{"compound": "tripotassium orthovanadate (K₃VO₄)", "space_group": "I4̄2m", "experiment": "volume 17.82 Å³/atom (diffraction)", "method": "r2SCAN", "cell volume per atom [Å^3/atom]": 18.5}
{"compound": "InTeBr", "space_group": "P3m1", "experiment": "InTeBr (P21/c): volume 34.31 Å³/atom (diffraction)", "method": "r²SCAN+rVV10", "cell volume per atom [Å^3/atom]": 36.9}
{"compound": "CuCdSbSe4", "space_group": "I-4", "method": "r²SCAN+rVV10", "cell volume per atom [Å^3/atom]": 25.9}
{"compound": "NaCaP", "space_group": "Amm2", "method": "r2SCAN", "cell volume per atom [Å^3/atom]": 23.5}
{"compound": "Li₅Hg₂Bi₅", "space_group": "P4/mmm", "method": "r²SCAN+rVV10", "cell volume per atom [Å^3/atom]": 23.6}
{"compound": "ThNi₂Si₂", "space_group": "I4/mmm", "experiment": "volume 15.87 Å³/atom (diffraction)", "method": "r2SCAN", "cell volume per atom [Å^3/atom]": 15.7}
{"compound": "Ba₂Hg", "space_group": "I4/mmm", "experiment": "volume 44.66 Å³/atom (diffraction)", "method": "r²SCAN+rVV10", "cell volume per atom [Å^3/atom]": 44.2}
{"compound": "caesium hexafluorobismuthate (CsBiF₆)", "space_group": "R3̄", "experiment": "volume 18.78 Å³/atom (diffraction)", "method": "r2SCAN", "cell volume per atom [Å^3/atom]": 18.8}
{"compound": "La₄As₃Te", "space_group": "R3̄m", "method": "r2SCAN", "cell volume per atom [Å^3/atom]": 30.9}
{"compound": "BaIn₂", "space_group": "Imma", "method": "PBEsol", "cell volume per atom [Å^3/atom]": 31.2}
{"compound": "Sr₃Cu₄P₄F₂", "space_group": "I4/mmm", "method": "r2SCAN", "cell volume per atom [Å^3/atom]": 16.9}
{"compound": "PdZr₂Se₂S₄", "space_group": "R3̄m", "method": "r²SCAN+rVV10", "cell volume per atom [Å^3/atom]": 22.7}